{"compound": "ZnBaOSe", "space_group": "Pm", "method": "HSE03", "calculated band gap [eV]": 1.73}
{"compound": "AgSbS2", "space_group": "R-3m", "method": "PBE+D3(BJ)", "remark": "without LO-TO splitting", "top optical phonon [cm-1]": 250}
{"compound": "InAl3N4", "space_group": "I4/mmm", "system": "+2.4% [001] uniaxial strain", "method": "AM05", "calculated smallest direct gap [eV]": 3.368}
{"compound": "Fe4Ag3RbF12", "space_group": "Pm", "method": "PBE+U", "largest spin moment on one atom [μB]": 3.770}
{"compound": "Sm2NbVO8", "space_group": "I-4", "method": "SevenNet-0 (machine-learned potential)", "remark": "without LO-TO splitting", "top optical phonon [cm-1]": 785}
{"compound": "GaIn2P3", "space_group": "Imm2", "system": "-1.6% [001] uniaxial strain", "method": "PET-OMat-S (machine-learned potential)", "volume [Å³/atom]": 24.3}
{"compound": "β-SnSe", "system": "-1% [100] uniaxial strain", "method": "HSE06@PBE", "remark": "doubtful: the k-points may have missed a band edge, or a crossing of bands", "calculated band gap [eV]": 0.61, "measured": "unstrained SnSe (Pnma): band gap 0.85 eV (300 K, infrared absorption edge)"}
{"compound": "RbOH", "space_group": "P2_1/m", "system": "+1.5% (010) biaxial strain, out-of-plane dimension fixed", "method": "DFT-LDA", "hole mass (harmonic mean over directions) [m_e]": 1.701, "energy relative to the unstrained cell [meV/atom]": 1.004, "mean in-plane stress, positive in tension [GPa]": 0.982}
{"compound": "In2Sc3N5", "space_group": "R-3m", "system": "+0.75% (0001) biaxial strain", "method": "DFT (PBE)", "strain normal to the (0001) plane [%]": -0.373}
{"compound": "Mn3Ge", "space_group": "Pm-3n", "method": "DFT (PBEsol)", "density of states within about 0.2 eV of the Fermi level [states/eV per atom]": 1.424, "spin polarisation near the Fermi level [%]": 40.58, "largest spin moment on one atom [μB]": 0.757, "measured": "Mn3Ge (D0_19, P63/mmc): ordered moment 2.4 μB (for Mn, 77 K, composition Mn3.4Ge)"}
{"compound": "layered LiCoO2", "space_group": "R-3m", "method": "WC", "calculated band gap [eV]": 1.01}
{"compound": "NbTiC", "space_group": "R3m", "method": "DFT (PBE)", "volume [Å³/atom]": 13.7}